Computed values

crystal  symmetry  system  method  remark  result  measured
Sn3Si5Ge8  P1  neutral point defect V_Ge (site 5 of 8), 32 atoms/cell  PBE  -  mean outward shift of the defect site's first shell of neighbours -0.524 Å; largest shift of a host atom 2.075 Å  -
Mg5SSe3Te  Imm2  (100) surface, 8.6 Å film  TPSS  -  computed smallest direct gap 2.249 eV  -
ZrHfS2Se2  P-3m1  neutral point defect Zr_Hf, 24 atoms per supercell, pure elements as reference  r2SCAN  doubtful: it includes the strain energy of another functional's geometry  formation energy 0.0 eV  -
GaAlPAs  R3m  neutral point defect V_As, 28 atoms per supercell, pure elements as reference  r2SCAN  -  formation energy 4.1 eV  -
FeSb2 (iron diantimonide)  -  slab model of the (010) surface, thickness: approx. 10 Å  WC  -  magnetic moment 0.5 μB per atom  -
(010) InAlGa2P4 surface  Cm  5.9 Å thick  PBE  -  mean distance to the nearest neighbour 2.377 Å; distance between the film's outermost nuclei 4.526 Å; shortest distance between two atoms 2.322 Å  -
(110) RhNiAl2 surface  P4/mmm  6.2 Å thick  r2SCAN  -  density of states within about 0.2 eV of the Fermi level 0.454 states/eV per atom  -
Fe3Si  Fm-3m  (110) surface, 7.9 Å film  PBE  -  surface energy 2.2 J/m²  -
LiGaSe2  P-4m2  -  PET-OMat-S (machine-learned potential)  -  volume 24 Å³ per atom  LiGaSe2 (Pna21): volume = 22.98 Å³/atom (diffraction)
SnSiS2Se2  C2  -  MACE-MPA-0 (machine-learned potential)  -  volume 28 Å³ per atom  -
(100) SrCdSbF surface  P4/nmm  8.9 Å thick  RPBE  -  surface energy 0.5 J/m²  -
SnSe2  -  sheet  r²SCAN+D3(BJ)-ATM  -  electron affinity 5.2 eV  -
AuPb4  Ccce  -  PET-MAD-S 1.6 (machine-learned potential)  -  formation energy -0.1 eV per atom  -
Na3Ag2Cl5  C2/m  (100) surface, 17.2 Å film  PBE  -  surface energy 0.4 J/m²  -
Sn3S2Se3Te  Cm  -  PBE+D3(BJ)  -  volume 26 Å³ per atom  -
B2 WMo  Pm-3m  (110) surface, 13.3 Å film  r2SCAN  -  density of states within about 0.2 eV of the Fermi level 0.580 states/eV per atom  -